Simulation summary

Q: What does r²SCAN give for lanthanum rhodium silicide (La2Rh3Si5) (Ibam)?
A: The direction-averaged CLTE at 300 K (full QHA with r2SCAN) is 9.2 ×10⁻⁶ K⁻¹ and the r²SCAN percentage of the remaining modes' thermal expansion offset at 300 K by modes that stiffen with increasing volume is 1 %.

Task: estimate the HSE result for gallium aluminum oxide (GaAlO3) (R-3c).
Answer: cell volume per atom 9.7 Å^3/atom

Task: estimate the PBEsol, Reuss's bound at 300 K result for PaAs (Fm-3m).
Answer: PBEsol-calculated K_Reuss at 300 K 122.8 GPa

Q: What does r²SCAN give for Li3GaSiO5 (Pna21)?
A: The theoretical E_g (direct) is 4.69 eV.

Task: estimate the r²SCAN result for rubidium borohydride (F-43m).
Answer: cell volume per atom 16.2 Å^3/atom

Q: What does r²SCAN give for CrVO4-type aluminum phosphate?
A: The cell volume per atom is 9.6 Å^3/atom.
In the lab, AlPO4 (P3121) shows a volume of 12.89 Å³/atom (diffraction).

Q: What does r2SCAN+rVV10 give for Sn2SiS4 (P2/c)?
A: The ρ is 3.55 g/cm³, the decomposition energy ΔE_d (compound minus competing phases) is 64 meV per atom and the cohesive energy E_c is 4.00 eV/atom.
Experimentally, Sn2SiS4 (monoclinic, P21/c) has a density of 3.869 g/cm³ (X-ray density).

Q: What does GGA-PBE give for Sr3Pt (I4/mcm)?
A: The net magnetic moment μ is 0.00 Bohr magnetons per atom.